Simulation summary

tetragonal TlVF4 (space group P4/mbm, No. 127) was studied in r²SCAN+U, where its cell volume per atom equals 15.3 Å3/atom.

alpha-TeO2 (space group P41212, No. 92) was studied in DFT (r2SCAN), where its crystallographic density D_x equals 5.86 g/cm³ and its cohesive energy E_c equals 3.71 eV per atom. As measured, it has a density of 5.99 g/cm³ (tetragonal, 298 K, X-ray density) and a cohesive energy of 241.8 kcal/mol, or 3.495 eV per atom.

orthorhombic ordered HfBr0.5Cl2.5 (space group Amm2, No. 38) was studied in HSE06+D3, where its ΔE_f equals -1.83 eV per atom.

K3VSe4 (space group Cmc21) was studied in DFT (PBE), where its total magnetic moment per atom equals 0.00 μB/atom.

Within DFT (PBEsol), orthorhombic Tl3BrF2 (space group Cmcm, No. 63) is found to have a computed minimum direct band gap of 3.05 eV.

Ba4(Se2)(HF2)2F4 (space group P-1) was studied in hybrid DFT (HSE06), where its computed minimum direct band gap equals 3.05 eV.

orthorhombic BaInAlSe4 (space group Ama2, No. 40) was studied in r²SCAN+rVV10, where its crystallographic density D_x equals 4.71 g/cm³.

Within DFT (r2SCAN), ZrIrSb (space group F-43m) is found to have a cell volume per atom of 21.1 Å3/atom.

Cu2S (space group C2/c) was studied in DFT (r2SCAN), where its total magnetic moment per atom equals 0.00 μB/atom.

Within DFT (r2SCAN), KZnN (space group P63/mmc) is found to have a computed minimum direct band gap of 0.15 eV.

monoclinic RbMn2P2H (space group C2/m, No. 12) was studied in DFT (r2SCAN), where its maximum local moment m_max equals 3.73 μB, its μ_0M_s equals 0.00 T and its energy of the lowest non-ferromagnetic order relative to the ferromagnetic state equals -524 meV per magnetic atom.

Within hybrid DFT (HSE06), rhombohedral Y3RhTe4 (space group R3m, No. 160) is found to have a computed E_gap of 0.83 eV.

Within r²SCAN+rVV10, BaThCl6 (space group P42/m) is found to have a total magnetic moment per atom of 0.00 μB/atom.

Lu2SeS2 (space group Immm) was studied in HSEsol, where its cell volume per atom equals 25.2 Å3/atom.

Within DFT (PBE), PbCl4 (space group I-43m) is found to have a cell volume per atom of 54.0 Å3/atom. Experiment gives PbCl4 (C2/c) a volume of 30.40 Å³/atom (150 K, diffraction).

LaYO2I2 (space group P21/m) was studied in HSE06+D3, where its cell volume per atom equals 23.6 Å3/atom.

Within DFT (r2SCAN), monoclinic Eu5SiO4Cl6 (space group C2/c, No. 15) is found to have a total magnetic moment per atom of 2.19 μB/atom.

Sc2RuAl3 (space group P63/mmc) was studied in DFT (r2SCAN), where its computed E_gap equals 0.00 eV.

Within DFT (r2SCAN), triclinic Li5V3Te7O30 (space group P1, No. 1) (remark: the magnetic order is undecided) is found to have a total magnetic moment per atom of 0.00 μB/atom.

Within r²SCAN+rVV10, rhombohedral Zr2SnO2Se4 (space group R-3m, No. 166) is found to have a cell volume per atom of 20.7 Å3/atom.

Within r²SCAN+D4, (C2H4O)(Br2) (space group P-1) is found to have a crystallographic density D_x of 2.50 g/cm³ and an energy relative to competing phases of 238 meV per atom.

tetragonal LiMn2AsS (space group P4/nmm, No. 129) was studied in DFT (r2SCAN), where its cell volume per atom equals 19.1 Å3/atom.

triclinic SiBPO6 (space group P1, No. 1) was studied in DFT (r2SCAN), where its ΔE_f equals -2.61 eV per atom.

trigonal CdPdCl6 (space group P-31c, No. 163) was studied in r²SCAN+rVV10, where its ΔE_f equals -0.92 eV per atom.

Within r²SCAN0, cubic Na2Ca3Al2F14 (space group I213, No. 199) is found to have a cell volume per atom of 12.5 Å3/atom. Measurements on it find a volume of 12.85 Å³/atom (diffraction).

Within DFT (r2SCAN), rhombohedral Li3Fe4S7 (space group R3, No. 146) is found to have a cell volume per atom of 19.6 Å3/atom.

Within DFT (r2SCAN), cubic PtCu (space group Pm-3m, No. 221) is found to have a computed E_gap of 0.00 eV.

Within r²SCAN+U, Mn4VO5 (space group P21/m) is found to have a cell volume per atom of 10.8 Å3/atom.

Within GW (G0W0 from r²SCAN), orthorhombic CsZnAuS2 (space group Cmme, No. 67) (start: r²SCAN) is found to have a computed E_gap of 3.26 eV.

Within DFT (r2SCAN), cubic Nb6PdSb (space group Pm-3, No. 200) is found to have a total magnetic moment per atom of 0.00 μB/atom.

orthorhombic VMnP (space group Pnma, No. 62) (transition: Néel) was studied in PBE force theorem, mean field, where its mean-field Néel temperature from the magnetic force theorem equals 672 K.

Within DFT (PBE), cubic Li2MnSb (space group Fm-3m, No. 225) is found to have a ΔE_f of -0.08 eV per atom.